Crystal & Symmetry & Case & measured & Functional & Remark & Computed VBM–CBM gap [eV] \\
\hline
Ba2Pt & R-3m & - & - & hybrid DFT (HSE06) & - & 0.00 \\
Sc2HfO5 & C2/c & - & - & PBE0+SOC & - & 6.60 \\
NiAgCu3 & Imm2 & +3% biaxial strain in the (001) plane & - & hybrid DFT (HSE06) & - & 0.00 \\
InAl3Ga3P4Sb3 & Cm & +3% biaxial strain in the (001) plane, other dimensions held & - & hybrid DFT (HSE06) & - & 0.90 \\
LaAlCN$_2$O$_2$ & P3m1, trigonal & - & - & r²SCAN+rVV10 & - & 3.07 \\
A-type Y$_2$O$_3$ & P$\bar{3}$m1, trigonal & +2.4% biaxial strain in the (0001) plane, other dimensions held & unstrained Y2O3 (cubic, Ia-3): band gap 5.6 eV & hybrid DFT (HSE06) & - & 5.55 \\
K$_2$Li$_2$SnTe$_4$ & Fmm2, orthorhombic & +3.6% biaxial strain in the (001) plane, other dimensions held & - & DFT-LDA & - & 1.07 \\
Zn$_3$InAl & P6$_3$mc, hexagonal & - & - & hybrid DFT (HSE06) & - & 0.00 \\
BaSr5Mg2Ag4 & I4/mmm & - & - & hybrid DFT (HSE06) & - & 0.00 \\
Li$_2$CdSnS$_4$ & I$\bar{4}$2m, tetragonal & +1.5% biaxial strain in the (001) plane & unstrained Li2CdSnS4 (Pmn21): band gap 3.26 eV (powder, diffuse reflectance) & DFT (r2SCAN) & - & 2.31 \\
FeRhCu$_4$ & Amm2, orthorhombic & - & - & DFT (PBEsol) & - & 0.00 \\
wurtzite GaP & P6$_3$mc, hexagonal & - & GaP (P63mc): band gap 2.19 eV (nanostructure, film, 10 K, photoluminescence excitation) & M06-SX & - & 2.26 \\
Ni$_3$Zn$_3$Al & R$\bar{3}$m, rhombohedral & - & - & vdW-DF-C09 & - & 0.00 \\
CaSbO$_2$Cl & P2$_1$/m, monoclinic & +1% biaxial strain in the (001) plane & - & hybrid DFT (HSE06) & - & 4.40 \\
NbO & P4/nmm, tetragonal & - & NbO (NaCl type, Pm-3m): band gap 0 eV (a metal, no gap) & WC & - & 0.00 \\
NbRu2Al & Fm-3m & +1.5% biaxial strain in the (001) plane & - & MS0 & - & 0.00 \\
BeCu2Br4 & I-42m & - & - & M06-SX & - & 3.98 \\
GeSi$_6$C & R3m, rhombohedral & +2.4% uniaxial strain along [1-100], other dimensions held & - & DFT (PBEsol) & - & 0.00 \\
CuAuGaBO4 & I-4 & - & - & hybrid DFT (HSE06) & doubtful & 0.72 \\
In$_3$GaAl$_2$N$_6$ & P3m1, trigonal & -1.2% biaxial strain in the (0001) plane & - & DD-r²SCANH & - & 1.91 \\
ZnScS$_2$ & R$\bar{3}$m, rhombohedral & - & - & SCAN & - & 0.00 \\
vacancy-ordered double perovskite Rb$_2$SnCl$_6$ & Fm$\bar{3}$m, cubic & - & optical gap 4.42 eV (powder, diffuse reflectance) & evGW0@r²SCAN & - & 5.77 \\
ZrV$_2$N$_3$ & P4/nmm, tetragonal & - & - & hybrid DFT (HSE06) & - & 0.00 \\
alpha-Mg$_2$C$_3$ & - & -2.4% biaxial strain in the (001) plane & - & r²SCAN+rVV10 & - & 2.23 \\